First-principles data

Crystal, Symmetry, System, Functional, Volume [Å³ per atom], expt.
Hf2TaS5Te, No. 156, -, r2SCAN+D3(BJ), 22, -
BaLaFeNbO6, No. 82, -, WC, 13, -
RuIrNi4Si6, No. 25, -, r2SCAN, 12, -
LiBa4TaNb2O12, I4/mmm, -, PBEsol, 14, -
AlB2N3, No. 36, -, PET-OMAD-S (machine-learned potential), 7, -
CrCu4, No. 87, -, MACE-MPA-0 (machine-learned potential), 13, -
Ru9Ni, P-6m2, -, PET-OMat-S (machine-learned potential), 14, -
La3Tl4Sn2, No. 12, -, PBEsol, 29, -
CuAgBiF8, No. 8, -0.75% [100] uniaxial strain, SevenNet-l3i5 (machine-learned potential), 15, -
Sr8NbRuO12, R-3, -, PBEsol, 15, -
HfZr4Se5Te5, P3m1, +1.5% uniaxial strain along [1-100], rev-vdW-DF2, 28, -
Nb3Se2, No. 139, -, rev-vdW-DF2, 19, -
C18H8N4O2, P21/c, -, rVV10, 10, "volume = 10.16 Å³/atom (296 K, diffraction)"
hexagonal-diamond Ge, No. 194, -, r2SCAN, 23, "Ge (Fd-3m): volume = 22.64 Å³/atom (298 K, diffraction)"
Sc5NiAg4, No. 123, -, r2SCAN, 19, -
rhombohedral perovskite BiAlO3, -, +2.4% [11-20] uniaxial strain, PET-MAD-S 1.6 (machine-learned potential), 11, -
Cd2As3I, C2/c, +2% biaxial strain in the (010) plane, r2SCAN, 28, unstrained Cd2As3I (C2/c): volume = 26.35 Å³/atom (diffraction)
SnTi2SSe5, P3m1, -, rev-vdW-DF2, 23, -
Ag4Sn, No. 12, -, GAM, 20, -
B20 CoSi, -, "(110) biaxial strain, ε = +1.5%", r2SCAN, 11, -
LaSn2BiO6, No. 148, -, PBEsol, 16, -
ordered MoS0.5Se1.5, No. 2, -, rev-vdW-DF2, 20, -
Ba4Bi2S, I4/mmm, at 1.5 GPa, r2SCAN, 43, -
Cs2AuBi, No. 63, "(100) biaxial strain, ε = +1.5%", MACE-MPA-0 (machine-learned potential), 47, -